Calculated properties

- Ti₂Co₂NiSi₄ (space group #164), (112̄0) face, t_film = 5.7 Å: DFT-LDA WF 4.24 eV
- Ti₃MoGa₂ (space group #123), (110) face, t_film = 6.8 Å: HSE06 hybrid DFT calculated electronic band gap 0.00 eV
- Ti₂Pt₃Zn₂ (space group #166): optPBE-vdW volume per atom 16.7 Å³/atom
- Hf₃Ir₃Co₃Al₂In (space group #44): AM05 magnetic moment 0.24 Bohr magnetons per atom
- Ca₆PdAu₅ (space group #12), Sr incorporated on the Ca sublattice (next to 6 Au and 2 Pd), substitution level 1/18: r2SCAN meta-GGA lattice parameter a 5.088 Å, b 15.28 Å, length of lattice vector c 7.211 Å, mean distance between the dopant and its 8 nearest neighbours 3.205 Å, relative change in mean atomic volume 0.981 %
- NiAgIn₄ (space group #123), neutral Ni-site vacancy, 24-atom supercell: DFT (PBEsol) DOS near EF (about ±0.4 eV) 0.413 states/eV per atom
- L12 TiPd₃ (space group #221), Nb incorporated on the Ti sublattice, substitution level 1/8: DFT (PBEsol) (remark: doubtful) DOS near EF (about ±0.4 eV) 1.048 states/eV per atom
- Ta3Nb4C3N4 (space group P3m1), S substituting for N (site 3 of 4), 8.33% S: HSE06 hybrid DFT DOS near EF (about ±0.4 eV) 0.312 states/eV per atom
- Sr₂GaGeN (space group #11): AM05 (remark: doubtful: it includes the strain energy of another functional's geometry) formation energy per atom -0.82 eV per atom
- TiCoAl (space group #107), (100) face, t_film = 8.5 Å: HSE06 hybrid DFT WF 3.83 eV
- NbIrZn (space group P-62m), Li substituting for Zn, 1 in 9: DFT-LDA (remark: doubtful: it includes the strain energy of another functional's geometry) energy of substitution 0.65 eV
- Mn₂Ga₂Si, (0001)-oriented film, ca. 10 Å thick, in the ordered crystal's own setting: DFT (PBEsol) DOS near EF (about ±0.2 eV) 0.567 states/eV per atom, spin polarization around the Fermi energy 7.39 %, largest local spin magnetic moment μ_spin 2.790 μB
- Ga₇AlSe₆S₂ (space group #156), neutral Ga-site vacancy (site 4 of 7), 48-atom supercell: r2SCAN+rVV10 calculated widest gap in the density of states around EF 0.582 eV, calculated E_gap (HOMO-LUMO) 0.000 eV
- Mg₃Hg₂Se₅ (space group #119), P incorporated on the Se sublattice (next to 4 Hg), substitution level 1/25: HSE06 hybrid DFT (remark: doubtful: a missing or small moment may come from starting with too little spin, or none) energy of substitution 1.95 eV
- Ti4C3As (space group P63/mmc): r2SCAN+rVV10 DOS near EF (about ±0.4 eV) 0.338 states/eV per atom
- Ta₂CrRu (space group #225), neutral Cr-site vacancy, 32-atom cell, chemical potentials of the pure elements: DFT-LDA ΔEf 1.72 eV
- TaW2MoP4 (space group P3m1), Bi substituting for W (site 1 of 2), 1 in 8: DFT (PBEsol) energy of substitution 5.17 eV
- Pt₄Pd₃Ni (space group #12), neutral Pd-site vacancy (next to 2 Ni, 2 Pd and 8 Pt), 32-atom supercell: BEEF-vdW DOS near EF (about ±0.4 eV) 1.471 states/eV per atom, spin polarization around the Fermi energy -20.21 %, total spin magnetic moment of the cell 8.525 μB, largest local spin magnetic moment μ_spin 0.879 μB
- V₂Ta₃Nb₂C₇ (space group #160): rev-vdW-DF2 DOS near EF (about ±0.4 eV) 0.398 states/eV per atom
- Ru4Ni (space group Immm), (110) surface, 8.6 Å film: DFT-LDA WF 5.40 eV
- Pb₄Cd₂Se₅Te (space group #164), (101̄0) face, t_film = 11.0 Å: DFT (PBEsol) γ_surf 0.45 J m-2
- AgBiOSe (space group #129): HSE06 hybrid DFT calculated electronic band gap 1.07 eV; vs observed: band gap 0.96 eV (powder, optical characterization)
- MgTiN₂ (space group #166), (101̄0) face, t_film = 4.3 Å: DFT-LDA WF 4.06 eV
- CdIn₄Sb₄S (space group #160), (112̄0) face, t_film = 6.8 Å: DFT-LDA (remark: doubtful: it includes the strain energy of another functional's geometry) γ_surf 0.49 J m-2
- LaCoGe₂ (space group #63), (001) face, t_film = 6.3 Å: HSE06 hybrid DFT calculated electronic band gap 0.00 eV
- Li4Mn2Br7Cl (space group P1), close pair: PBEsol+DMFT maximum PM-phase persistent d-shell moment 4.873 μB, largest equal-time local magnetic moment of any d shell 4.885 μB
- Sr₂Cu₄InGe₃ (space group #115), neutral Cu-site vacancy (site 1 of 3), 30-atom cell, chemical potentials of the pure elements: AM05 (remark: doubtful: it includes the strain energy of another functional's geometry) ΔEf 0.99 eV
- 2H-NbTe₂, neutral Nb-site vacancy, 24-site supercell, μ_Te at the Te-rich limit: vdW-DF-cx (remark: doubtful: it includes the strain energy of another functional's geometry) ΔEf 1.32 eV
- Pb₂CdSeTe₂ (space group #156): BLYP (remark: doubtful) electron effective mass m* 0.20 mₑ
- MnRhCoGe (space group F-43m): HSE06 hybrid DFT c44 100.1 GPa, largest local spin magnetic moment μ_spin 3.961 μB, Voigt-Reuss-Hill Poisson ratio ν_VRH 0.294
- In₅GaP₄Sb₂ (space group #21), neutral P self-interstitial, 24-atom supercell: r2SCAN meta-GGA calculated widest gap in the density of states around EF 0.466 eV, calculated E_gap (HOMO-LUMO) 0.000 eV
- A15 Nb₃Ge (space group #223): DFT (PBEsol) formation energy per atom -0.34 eV per atom